Formula & Space group & System & Method & Unit-cell parameter a [Å] & Cell length c [Å] & Density [g/cm^3] & Mean nearest-neighbor separation [Å] & Shortest Sb–neighbor distance in the first coordination shell [Å] & First-shell Sb bond distance (max.) [Å] & experiment \\
\hline
hexagonal GST-147 & P$\bar{3}$m1, no. 164 & -1.5% equibiaxial strain in (0001) & rev-vdW-DF2 & 4.238 & 24.05 & 6.450 & 3.016 & 3.008 & 3.180 & unstrained GeSb4Te7 (trigonal layered 147 phase, P-3m1): a = 4.23, c = 23.82 Å (single crystal, 300 K, powder XRD); unstrained GeSb4Te7 (trigonal, P-3m1): density 6.503 g/cm³ (calculated from lattice parameters) \\